Computed values

Q: What does OFR2 give for YAuCd in P4/mmm?
A: The D(E) averaged from about 0.4 eV below to about 0.4 eV above E_F is 0.432 states/eV per atom.

Q: What does N12-SX give for Ti2Ir2SiGe in P-6m2?
A: The D(E) averaged from about 0.4 eV below to about 0.4 eV above E_F is 0.484 states/eV per atom.

Task: estimate the rev-vdW-DF2 result for SnTeSe in P3m1 (1 + 1 superlattice) (remark: doubtful).
Answer: average nearest-neighbor distance 2.901 Å, a 4.124 Å, unit-cell parameter c 5.716 Å and mean Se–neighbor distance (3 nearest neighbors) 2.861 Å

Task: estimate the DFT-PBEsol result for MnFeB in No. 127 ((1+1) SL).
Answer: density 7.927 g/cc, average nearest-neighbor distance 2.095 Å, a 4.975 Å, unit-cell parameter c 4.116 Å, mean Mn–neighbor distance (15 nearest neighbors) 2.444 Å and mean Fe–neighbor distance (15 nearest neighbors) 2.438 Å

Task: estimate the r2SCAN+rVV10 result for MgZnO2 in No. 156 ((2+2) SL).
Answer: average volume per atom 12 Å3/atom

Q: What does DFT (r2SCAN) give for GdZn2Ge2 in No. 139 (remark: doubtful: it includes the strain energy of another functional's geometry)?
A: The formation energy from the elements is -0.4 eV/atom.

Task: estimate the DFT (r2SCAN) result for TiCoB3 in Cmcm.
Answer: formation energy from the elements -0.8 eV/atom

Task: estimate the DFT (r2SCAN) result for WPtAl in No. 129.
Answer: density 14.76 g/cc, average nearest-neighbor distance 2.714 Å, a 2.745 Å, unit-cell parameter c 12.13 Å and mean Al–neighbor distance (12 nearest neighbors) 2.775 Å

Q: What does hybrid DFT (HSE06) give for Ag2Ga in Cmcm?
A: The formation energy from the elements is 0.0 eV/atom.

Q: What does DFT-PBEsol give for Cd3Zn3Se2Te4 in No. 6?
A: The average volume per atom is 29 Å3/atom.

Q: What does DFT-PBEsol give for Y6AsPTe4 in No. 11 ((2+2) SL)?
A: The average volume per atom is 26 Å3/atom.

Q: What does DFT (r2SCAN) give for Sc2ZnS in No. 63?
A: The a is 3.714 Å, the length of lattice vector b is 20.91 Å, the unit-cell parameter c is 3.822 Å, the density is 4.192 g/cc, the average nearest-neighbor distance is 2.549 Å and the mean S–neighbor distance (6 nearest neighbors) is 2.634 Å.

Task: estimate the SevenNet-l3i5 (machine-learned potential) result for MgZnPd6Cu4 in P-3m1 (1 + 1 superlattice).
Answer: formation energy from the elements -0.3 eV/atom

Task: estimate the DFT-PBEsol result for VZnAlGa in No. 119 ((3+3) SL).
Answer: calculated E_g 0.0 eV

Task: estimate the DFT-PBEsol result for Fe2CoPdNi4 in Pmma (2 + 2 superlattice).
Answer: formation energy from the elements 0.0 eV/atom

Q: What does N12 give for Sr2GaNbO6 in No. 225?
A: The conduction-band effective mass is 1.28 m0.

Task: estimate the DFT (r2SCAN) result for Cs2MnCdBr6 in No. 187 ((2+2) SL) (remark: not the ground state).
Answer: largest single-site spin moment (m_max) 4.604 μ_B

Task: estimate the hybrid DFT (HSE06) result for AsPTe2S4 in No. 1 ((2+2) SL).
Answer: calculated E_g 1.6 eV

Task: estimate the rev-vdW-DF2 result for a two-dimensional (2D) nanosheet of Ni2AsSe2 (parallel bilayer, Se-on-As stacking).
Answer: workfunction 5.4 eV

Task: estimate the optB86b-vdW result for Mn4FeCoGe2 in No. 115 ((2+2) SL) (remark: doubtful).
Answer: D(E) averaged from about 0.4 eV below to about 0.4 eV above E_F 0.718 states/eV per atom and largest single-site spin moment (m_max) 2.616 μ_B

Q: What does DFT (r2SCAN) give for TlAgSe in No. 129?
A: The photon energy at which the absorption coefficient reaches 10 μm⁻¹ is 1.256 eV, the reflectance R at λ = 589 nm is 35.66 %, the 589 nm refractive index is 3.612, the k at 589 nm is 1.088, the 193 nm refractive index is 1.486 and the k at 193 nm is 2.120.

Q: What does DFT (r2SCAN) give for LaSO in No. 64?
A: The a is 13.25 Å, the length of lattice vector b is 5.944 Å, the unit-cell parameter c is 5.939 Å, the density is 5.308 g/cc, the average nearest-neighbor distance is 2.289 Å and the nearest-neighbor distance averaged over S atoms is 2.093 Å.
In the lab, LaSO (Cmce) shows a = 13.215, b = 5.943, c = 5.938 Å (diffraction, on the paper's own axes).

Q: What does DFT-PBEsol give for HfBiSb in No. 28 ((2+2) SL)?
A: The Hill shear modulus is 33.63 GPa, the Hill-averaged Young's modulus is 89.43 GPa, the Hill-averaged Poisson ratio is 0.330, the polycrystalline longitudinal sound velocity is 3.423 km s⁻¹, the polycrystalline transverse sound velocity is 1.726 km s⁻¹ and the elastic Debye temperature θ_D is 197.1 K.

Task: estimate the DFT-PBEsol result for isoferroplatinum (FePt3) (remark: not the ground state).
Answer: magnetic moment per atom 1.1 μB per atom
Experiment gives FePt3 (disordered, Fm-3m) a saturation moment per atom of 1 μB (disordered by plastic deformation, 24.9 at.% Fe).